Calculated properties

InGaAlN3 (space group P3m1) | DFT-PBEsol (remark: doubtful) | average high-frequency dielectric constant: 6.671 | orientationally averaged refractive index in the long-wavelength limit: 2.583
CaZrO3 (space group P3m1), -2% biaxial strain in the (0001) plane | HSE06@PBE | computed minimum direct band gap: 5.543 eV
zeta-niobium(V) oxide, +1.6% uniaxial strain parallel to [010] | HSE06+D3(BJ) | computed electronic band gap: 4.06 eV; vs measured: unstrained Nb2O5 (amorphous): band gap 3.4 eV
AlHf2NbO8 (space group I-4) | PET-OMat-S (machine-learned potential) (remark: without LO-TO splitting) | highest optical phonon frequency at Γ: 781 cm^-1
wurtzite magnesium telluride | DFT-PBEsol | low-frequency dielectric constant: 7.9; vs measured: static permittivity 6.1 (β, wurtzite)
CCo₃Zn (space group Pm-3m, No. 221) | DFT-r2SCAN | magnetic moment: 0.92 μB per atom
CsTlP2S6 (space group Imm2), +2.4% biaxial strain in the (100) plane, other dimensions held | DFT-PBE | computed minimum direct band gap: 1.761 eV
O₄Sc₂Zn (space group R3m, No. 160) | DFT-r2SCAN | effective mass of electrons: 0.79 m_e
NbO₄V (space group Imm2, No. 44) | DFT-PBE | unit-cell parameter a: 3.999 Å | unit cell dimension b: 6.219 Å | unit-cell parameter c: 8.725 Å | theoretical density: 3.181 g/cm³ | average distance from each atom to its closest neighbor: 1.875 Å
C₄NbTa₂Ti (space group C2/m, No. 12), +2% uniaxial strain parallel to [100] | PET-MAD-S 1.6 (machine-learned potential) | average volume per atom: 11.0 Å³/atom
HfNbO₈Si₂ (space group P2, No. 3), -1.2% uniaxial strain parallel to [100] | DFT-PBE | unit-cell parameter a: 5.203 Å | unit cell dimension b: 5.378 Å | unit-cell parameter c: 5.312 Å | theoretical density: 5.722 g/cm³ | average distance from each atom to its closest neighbor: 1.839 Å | shortest Hf nearest-neighbour distance: 2.058 Å
Ni4PdCuSn2 (space group R-3m) | revPBE | DOS within ~0.2 eV of EF: 0.630 states/eV per atom
GeS (germanium monosulfide) (space group R3m, No. 160) | PET-OMat-S (machine-learned potential) | second-order elastic constant C44: 34.69 GPa | Hill-averaged Poisson ratio: 0.247 | polycrystalline longitudinal sound velocity: 4.067 km/s | polycrystalline transverse sound velocity: 2.356 km/s | Debye temperature derived from elastic moduli: 281.6 K
PbRu2SnO6 (space group P4/mmm) | DFT-HSE06 (remark: doubtful) | magnetic moment: 0.40 μB per atom
CaCu5-type Ni₅Y, (0001) plane strained biaxially by +3% | MACE-MPA-0 (machine-learned potential) | energy relative to the unstrained structure: 19.80 meV per atom | mean in-plane normal stress in the tension-positive convention: 7.194 GPa
BaTiO₃ (BTO) (space group Amm2, No. 38) | DFT-PBEsol | lowest Γ-point phonon frequency excluding acoustic modes (imaginary reported as negative): -77.49 cm^-1 | average high-frequency dielectric constant: 6.026 | orientationally averaged refractive index in the long-wavelength limit: 2.455; vs measured: refractive index 2.395 (orthorhombic, at 589 nm, least principal value); BaTiO3 (P4mm): electronic permittivity 5.8 (from n squared)
Al3Ti2 (space group R-3m) | SevenNet-l3i5 (machine-learned potential) (remark: without LO-TO splitting) | highest optical phonon frequency at Γ: 346 cm^-1
BiVO₄ (BVO) (space group P-4m2, No. 115), under an applied pressure of 20 GPa | DFT-PBE | relative volume change: -17.30 %
C₅Si₄Sn (space group I-4, No. 82) | DFT-PBE | ΔHf: 0.03 eV atom⁻¹
IMgScSe₂ (space group I-4m2, No. 119), under an applied pressure of 6 GPa | DFT-r2SCAN (remark: without LO-TO splitting) | highest optical phonon frequency at Γ: 341 cm^-1
FeO₆Sr₂Ta (space group P4/mmm, No. 123) | DFT-PBEsol (remark: doubtful) | average volume per atom: 12.3 Å³/atom; vs measured: FeO6Sr2Ta (P21/c): volume 12.57 Å³/atom (diffraction)
ScV2N2Br (space group P-6m2) | DFT-PBEsol | compression modulus: 164 GPa
As₂LaNi₂ (space group I4/mmm, No. 139) | DFT-r2SCAN | ΔHf: -0.92 eV atom⁻¹
BaSiCS, sheet, on the lattice of PbSiCS | DFT (LDA) | computed minimum direct band gap: 0.401 eV